DFT results

r2SCAN predicts that Ca7FeTe8 (space group P3m1) has an atomic volume of 32.0 Å3/atom.

r2SCAN+rVV10 predicts that cubic tripotassium antimonide has a density ρ of 2.70 g/cm3, an energy above the lowest-energy combination of other phases of -65 meV atom⁻¹ and a cohesion energy of 1.94 eV atom⁻¹. Measurements on it find a density of 2.59 g/cm³ (cubic, X-ray density).

HSEsol gives CsBiTe2 (space group R-3m) a magnetization M of 0.00 Bohr magnetons per atom.

G₀W₀@r2SCAN, before the exciton predicts that RbH2SBr (space group Pmma) has a one-shot GW bandgap before subtracting the exciton binding energy of 7.02 eV.

HSE06 gives α-strontium metatantalate a calculated Eg of 4.84 eV. In the lab, it shows a band gap of 4.4 eV (powder, diffuse-reflection absorption spectroscopy).

PBE predicts that orthorhombic digallium triselenide has a magnetization M of 0.00 Bohr magnetons per atom.

r2SCAN predicts that MnFeSe2 (space group P-4m2) has a magnetization M of 0.00 Bohr magnetons per atom.

an optimally tuned hybrid with spin-orbit coupling gives ordered K0.5Na0.5AgCO3 (space group Cm) a calculated Eg of 4.30 eV.

r2SCAN gives Pt5AlSb (space group P4/mmm) a compression modulus of 200 GPa.

r2SCAN gives Ca3EuYbO5 (space group P4/nmm) (remark: the magnetic order is undecided) a site magnetic moment (max.) of 6.59 Bohr magnetons, a saturation magnetization of 0.57 T, an unsigned degree of spin polarisation at EF of 82 % and a magnetic energy difference ΔE = E_other − EFM (lowest-energy other order) of 0.0 meV per magnetic atom.

r2SCAN gives NaTmMg2Pb4 (space group I4/mmm) a density ρ of 8.51 g/cm3, an energy above the lowest-energy combination of other phases of 35 meV atom⁻¹ and a Fermi-level density of states of 0.45 per eV per atom.

PBE predicts that zabuyelite (dilithium carbonate) has a formation enthalpy of -1.91 eV atom⁻¹. Measurements on it find a formation enthalpy of -1215.9 kJ/mol (298 K).